DFT results

Formula  Space group  System  observed  Method  Result
ZnSnO2  P4mm  at 2 GPa  -  HSE06@PBE  calculated direct band gap 2.324 eV
monoclinic Ta2N2PBr  Pc, #7  -  -  r2SCAN+rVV10  density of electronic states g(E) within roughly 0.4 eV on either side of the Fermi level 0.368 states/eV per atom
cubic La3Sn  Pm-3m, #221  -  -  GGA-PBE  elastic constant C44 29.83 GPa; directionally averaged bare plasma frequency 4.042 eV; directionally averaged resistivity–mean free path product 11.73 10⁻¹⁶ Ω m²; νH 0.268; speed of sound (longitudinal, polycrystalline) 3.294 km/s; transverse sound velocity vt of the polycrystalline aggregate 1.854 km/s
orthorhombic Mg2NiH4  Cmmm, #65  -  -  GGA-PBEsol  density of electronic states g(E) within roughly 0.4 eV on either side of the Fermi level 0.149 states/eV per atom
trigonal Sn2PtSe6  P-3m1, #164  uniaxial strain ε = +1.2% along [11-20]  -  PET-MAD-S 1.6+D3(BJ) (machine-learned potential)  ΔE vs. the undeformed cell 1.103 meV atom⁻¹; uniaxial normal stress (compression negative) 1.188 GPa
HfMoN2  P-3m1  -  -  GGA-PBE  lattice parameter a 2.962 angstrom; unit-cell edge length c 5.806 angstrom; crystal density 11.39 g/cc; mean distance to the closest neighbouring atom 2.229 angstrom
Ni4B3  C2/c  +1% biaxial strain in the (100) plane  unstrained Ni4B3 (C2/c): volume = 8.52 Å³/atom (diffraction)  CHGNet 0.3.0 (machine-learned potential)  mean atomic volume 8.6 Å³/atom
tetragonal Co2Ni3Si10  I4/mmm, #139  (001)-plane biaxial strain: -4.5%  -  r²SCAN  mean atomic volume 12.2 Å³/atom